Calculated properties

Calculations on In2GaAs3 in I-4m2 (-2.4% equibiaxial strain in (001)) with DFT (PBE) yield a volume of 27 Å³/atom.
Calculations on PbTiCSn in P3m1 (at 4 gigapascals) with rev-vdW-DF2 yield a volume of 20 Å³/atom.
Calculations on Hg3SSeTe in P3m1 (-0.8% equibiaxial strain in (0001)) with PET-OMat-S (machine-learned potential) yield a volume of 31 Å³/atom.
With DFT-LDA, we obtain for BaAu5 in P6/mmm a volume of 21 Å³/atom. In experiments on it, the volume is 21.23 Å³/atom (diffraction).
Calculations on CuInGeSe4 in I-4 (-1% equibiaxial strain in (001)) with AM05 yield a volume of 25 Å³/atom.
With PET-OMAD-S (machine-learned potential), we obtain for SiGe in P3m1 (+0.8% equibiaxial strain in (0001)) a volume of 22 Å³/atom.
With DFT (PBEsol), we obtain for CaMn2Sb2 in P-3m1 (at 2 gigapascals) a volume of 23 Å³/atom.
With PET-MAD-S 1.6 (machine-learned potential), we obtain for IrPt3Si4 in Pm (-2.4% biaxial strain in the (010) plane) a volume of 15 Å³/atom.
With PET-OMAD-S+D3(BJ) (machine-learned potential), we obtain for LiSbO3 in R-3 (-4.5% equibiaxial strain in (11-20)) a volume of 10 Å³/atom. Measurements on unstrained LiSbO3 (Pnna) find a volume of 10.78 Å³/atom (diffraction).
Calculations on Au2Ni3Sn2 in C2/m (+0.75% [001] uniaxial strain) with PET-OMat-S (machine-learned potential) yield a volume of 17 Å³/atom.
With DFT (PBE), we obtain for CrFeCN in P3m1 (-2.4% equibiaxial strain in (0001)) a volume of 10 Å³/atom.
Calculations on TiC in P63/mmc with GFN1-xTB (tight binding) yield a volume of 10 Å³/atom. As measured, TiC (Fm-3m) has a volume of 10.13 Å³/atom (diffraction).